Simulation summary

1. Re3S4Cl (P-1, no. 2), biaxial ε_∥ = +3%, (001) plane: PET-OMAD-S+D3(BJ) (machine-learned potential) atomic volume 19.3 Å³ per atom
2. Ni6Zr7B8 (P6/m, no. 175): PBE atomic volume 12.1 Å³ per atom
3. MnCa3O4 (C2/m, no. 12): PBEsol atomic volume 12.8 Å³ per atom
4. anatase-type SnO2 (I41/amd): PET-OMAD-S+D3(BJ) (machine-learned potential) atomic volume 13.5 Å³ per atom [experiment: SnO2 (P42/mnm): volume = 11.92 Å³/atom (diffraction)]
5. PdPt2IrSi4 (Pm, no. 6): MACE-MPA-0 (machine-learned potential) atomic volume 14.9 Å³ per atom
6. Bi4SbO4I (C2/m, no. 12): MACE-MPA-0 (machine-learned potential) atomic volume 21.2 Å³ per atom
7. Mg2Ag2CO (R3m, no. 160): SevenNet-l3i5 (machine-learned potential) atomic volume 16.1 Å³ per atom
8. FeCoPt (I4mm): PBEsol atomic volume 12.4 Å³ per atom